{"formula": "GaIn2P3", "sg": "#119", "case": "biaxially strained by -1.5% in the (001) plane", "xc": "vdW-DF2", "volume [Å^3/atom]": 26.4}
{"formula": "chalcopyrite zinc tin nitride", "xc": "HSE06", "calculated Eg^dir [eV]": 1.250}
{"formula": "YLuO4", "sg": "#8", "xc": "PBEsol", "ε(0)": 11.4}
{"formula": "wurtzite aluminum arsenide", "xc": "PBEsol", "remark": "without LO-TO splitting", "highest-frequency Γ mode without LO–TO splitting [cm⁻¹]": 357, "expt.": "AlAs (zinc blende, F-43m): highest zone-centre phonon = 363 cm⁻¹ (Raman)"}
{"formula": "NbTiSe", "sg": "#129", "xc": "r²SCAN+D3(BJ)", "cell length a [Å]": 3.355, "cell length c [Å]": 9.730, "D_calc [g/cm³]": 6.664, "mean nearest-neighbor separation [Å]": 2.641, "mean separation ⟨d⟩ between selenium and its 5 closest neighbors [Å]": 2.620}
{"formula": "ordered K0.5Rb1.5PdH2", "sg": "#38", "case": "uniaxial strain ∥ [010]: -1.6%", "xc": "HSE06", "cell length a [Å]": 6.096, "unit cell dimension b [Å]": 5.983, "cell length c [Å]": 12.81, "D_calc [g/cm³]": 3.641, "mean nearest-neighbor separation [Å]": 2.205, "minimum first-shell coordination distance d_min of Pd [Å]": 1.691}
{"formula": "ordered BaZn2Al0.5Ga0.5Pb", "sg": "#38", "xc": "PET-MAD-S 1.6 (machine-learned potential)", "ΔHf [eV/atom]": -0.36}
{"formula": "vanadium disilicide", "sg": "#180", "case": "lattice fixed to that of HfSi2", "xc": "rVV10", "density of states N(E) averaged over approximately EF ± 0.2 eV [states/eV per atom]": 0.705}
{"formula": "RbMgAuTe2", "sg": "Cmme", "xc": "HSE06", "calculated Eg^dir [eV]": 3.059}
{"formula": "GaInCdSe2Te2", "sg": "#5", "xc": "r2SCAN", "mh* (harmonic average over directions) [m_e]": 0.296, "maximum zone-centre vibrational frequency of the computational cell [cm⁻¹]": 236.7, "CdGa2Se2Te2–CdIn2Se2Te2 mixing energy (C2 endmembers as reference) [meV/atom]": -0.835}
{"formula": "GaTi2LaC", "sg": "#123", "xc": "HSE06", "remark": "doubtful", "C11 [GPa]": 135.0, "C12 [GPa]": 151.1, "C13 [GPa]": 15.51, "C33 [GPa]": 211.3, "C44 [GPa]": 4.62}
{"formula": "In4SnO8", "sg": "C2/m", "case": "-0.8% uniaxial strain along [001]", "xc": "r2SCAN", "remark": "without LO-TO splitting", "highest-frequency Γ mode without LO–TO splitting [cm⁻¹]": 719}
{"formula": "NiMg3O4", "sg": "#221", "case": "+3% strain along [110], no Poisson relaxation", "xc": "PBEsol+DMFT", "maximum dynamically screened moment of a d shell in the paramagnetic state [Bohr magnetons]": 1.880, "largest equal-time local magnetic moment of any d shell [Bohr magnetons]": 1.911}
{"formula": "Nb2TiN3", "sg": "#8", "xc": "PET-OMAD-S (machine-learned potential)", "ΔHf [eV/atom]": -1.47}
{"formula": "NiRhF6", "sg": "R-3", "case": "-1.2% biaxial strain in the (0001) plane", "xc": "MS0", "net magnetic moment μ [μ_B/atom]": 0.38}
{"formula": "HfZr2S5Se", "sg": "P3m1", "xc": "HSE06+D3(BJ)", "volume [Å^3/atom]": 21.6}
{"formula": "beta-cristobalite silicon dioxide", "sg": "#122", "case": "biaxially strained by +4.5% in the (110) plane", "xc": "Tersoff (force field)", "volume [Å^3/atom]": 16.4, "expt.": "unstrained SiO2 (P3221): volume = 12.56 Å³/atom (diffraction)"}
{"formula": "Ga3RhZr3Ge2", "sg": "#189", "xc": "LDA", "remark": "doubtful: it includes the strain energy of another functional's geometry", "ΔHf [eV/atom]": -0.70}
{"formula": "YScO2", "sg": "R-3m", "xc": "r2SCAN", "volume [Å^3/atom]": 16.7}
{"formula": "HfNa2SO6", "sg": "#148", "xc": "PBEsol", "remark": "without LO-TO splitting", "highest-frequency Γ mode without LO–TO splitting [cm⁻¹]": 906}
{"formula": "InTi2N", "sg": "#160", "xc": "r2SCAN", "calculated energy gap [eV]": 0.00, "expt.": "InTi2N (Cr2AlC type, P63/mmc): band gap = 0 eV (a metal, no gap)"}
{"formula": "WY6O12", "sg": "#148", "case": "uniaxial strain ∥ [0001]: -2.4%", "xc": "PET-MAD-S 1.6 (machine-learned potential)", "frequency of the lowest Γ-point optical mode (negative values denote imaginary frequencies) [cm⁻¹]": 109.0}
{"formula": "MgZn3S3Te", "sg": "Pmn21", "xc": "MACE-MPA-0 (machine-learned potential)", "ΔHf [eV/atom]": -0.84}
{"formula": "Lu2S2Se", "sg": "#71", "xc": "rev-vdW-DF2", "remark": "doubtful", "mh* (harmonic average over directions) [m_e]": 0.635}
{"formula": "zinc-blende BeSe", "sg": "F-43m", "xc": "PET-OMAD-S (machine-learned potential)", "volume [Å^3/atom]": 16.9}
{"formula": "hexagonal lanthanum(III) oxide", "case": "+1.5% strain along [1-100], no Poisson relaxation", "xc": "mBEEF", "total energy per atom referenced to zero strain [meV/atom]": 2.014, "longitudinal stress in uniaxial tension (+) or compression (−) [GPa]": 2.907}
{"formula": "Ca2TeF2", "sg": "#69", "xc": "Hartree-Fock+SOC", "calculated energy gap [eV]": 7.52}
{"formula": "WZ indium(III) phosphide", "case": "biaxially strained by -3% in the (10-10) plane", "xc": "optB88-vdW", "calculated Eg^dir [eV]": 0.462, "expt.": "InP (P63mc): band gap = 1.42 eV (nanostructure, 300 K, photoluminescence)"}
{"formula": "SnHfSe2Te2", "sg": "#164", "xc": "HSE06+D3(BJ)", "density of states N(E) averaged over approximately EF ± 0.2 eV [states/eV per atom]": 0.123, "G_Hill [GPa]": 26.24, "Young's modulus E in the Hill approximation [GPa]": 64.71, "C11 [GPa]": 104.9, "C12 [GPa]": 26.38, "C13 [GPa]": 17.53}
{"formula": "Cu2ZnI4", "sg": "I-42m", "case": "+1% uniaxial strain along [100]", "xc": "HSE06", "calculated Eg^dir [eV]": 3.089, "expt.": "Cu2ZnI4 (I-42m): band gap = 3.1 eV (film, optical absorption)"}
{"formula": "Rb3K3Hg3Te2Se", "sg": "Imm2", "case": "at 2 GPa", "xc": "SevenNet-l3i5+D3(BJ) (machine-learned potential)", "remark": "doubtful: it relaxed to a cell whose proportions differ from the given one's by over 8%", "volume [Å^3/atom]": 32.6}
{"formula": "NbZrCGe", "sg": "#164", "xc": "r2SCAN", "phonon contribution to the basal-plane electrical resistivity at 300 K [micro-ohm cm]": 26.04, "c-axis resistivity due to electron-phonon scattering at 300 K [micro-ohm cm]": 50.08, "electron-phonon coupling parameter": 0.473, "electron mean free path (EMFP) at 300 K [nm]": 5.599}